DFT results

| formula | space group | system | theory | volume [Å3/atom] | observed |
|---|---|---|---|---|---|
| AcBO3 | Pnma | - | r²SCAN | 13.5 | - |
| trigonal thallium(I) oxide | P-3m1 | - | HSE06+D3 | 22.0 | Tl2O (R-3m): volume = 22.51 Å³/atom (diffraction) |
| tetragonal Hg1 Se4 Sn4 | I-42m | - | PBE | 34.8 | - |
| B4 magnesium sulfide | - | - | r²SCAN+rVV10 | 22.5 | MgS (Fm-3m): volume = 17.61 Å³/atom (diffraction) |
| tetragonal Ni2 P2 Th1 | I4/mmm | - | r²SCAN | 15.4 | - |
| rhombohedral Li1 Mn1 N1 | R-3m | - | r²SCAN | 10.2 | - |
| cubic Al1 Cl6 Cs2 Na1 | Fm-3m | - | PBEsol | 26.6 | - |
| triclinic Cu1 I1 Mo3 Te3 | P-1 | - | r²SCAN+D4 | 24.3 | - |
| monoclinic Cu2 Te5 Zr2 | C2/m | spin-unpolarized | r²SCAN | 28.4 | - |
| monoclinic Hg2 Mo1 O8 Te2 | C2/c | - | r²SCAN | 19.4 | - |
| Mg3Al6Pb2C5 | P-3m1 | - | r²SCAN+rVV10 | 14.4 | - |
| hexagonal Gd1 H2 Ir1 | P6_3/mmc | - | r²SCAN | 13.5 | - |
| trigonal F6 In1 Si1 Tl1 | P3m1 | - | r²SCAN+rVV10 | 14.9 | - |
| rhombohedral Cd1 F6 Pb1 | R-3 | - | r²SCAN | 15.6 | - |
| rhombohedral Os1 Pa2 V3 | R-3m | - | r²SCAN | 17.4 | - |
| tetragonal Ga2 Mg1 Zr1 | P4/mmm | - | r²SCAN | 18.1 | - |